DFT results

W6IrNi (Pm-3) was studied in r2SCAN meta-GGA, where its volume equals 15.1 Å³/atom.
Within vdW-DF2, tetragonal MgCsRbBr2Cl2 (I4mm) is found to have a volume of 33.9 Å³/atom.
Within r2SCAN+SOC, trigonal Nb2Ta2CN (P-3m1) is found to have a volume of 13.7 Å³/atom.
Within DFT (PBEsol), rhombohedral Al4NiPtRh2 (R-3m) is found to have a volume of 13.1 Å³/atom.
SiO2 (Ibam) (at 6 GPa) was studied in PET-MAD-S 1.6+D3(BJ) (machine-learned potential), where its volume equals 10.8 Å³/atom. Experiment gives SiO2 (P3221) at ambient pressure a volume of 12.56 Å³/atom (298 K, diffraction).
rhombohedral zirconium(IV) sulfide (R-3m) (pressure: 1.5 GPa) was studied in r2SCAN+rVV10, where its volume equals 22.4 Å³/atom.
tetragonal LaAg2Si2 (P4/mmm) was studied in LAK, where its volume equals 20.9 Å³/atom. Experimentally, LaAg2Si2 (I4/mmm) has a volume of 19.63 Å³/atom (diffraction).
Within DFT (PBEsol), TaNbAsN (Pc) is found to have a volume of 16.0 Å³/atom.
PdPtAgGa (I4/mmm) was studied in WC, where its volume equals 15.1 Å³/atom.
CaTiF6 (C2/m) was studied in DFT (PBEsol), where its volume equals 17.4 Å³/atom. In experiments on CaTiF6 (R-3m), the volume is 16.99 Å³/atom (diffraction).
tetragonal RuMo2W3 (P4/mmm) was studied in optB88-vdW, where its volume equals 15.7 Å³/atom.
Within PET-OMat-S (machine-learned potential), CdCN2 (R-3m) is found to have a volume of 13.7 Å³/atom. When it is measured, the volume is 13.10 Å³/atom (diffraction).
Within DFT (PBEsol), Ba2AuAl7 (P-4m2) is found to have a volume of 22.6 Å³/atom.
PbBrI (C2/m) was studied in vdW-DF, where its volume equals 41.5 Å³/atom.
Within r2SCAN+D3(BJ), AsPO2F6 (P-1) (at 4 GPa) is found to have a volume of 11.1 Å³/atom.
cubic RaRbF6 (Pm-3) was studied in r2SCAN meta-GGA, where its volume equals 17.5 Å³/atom.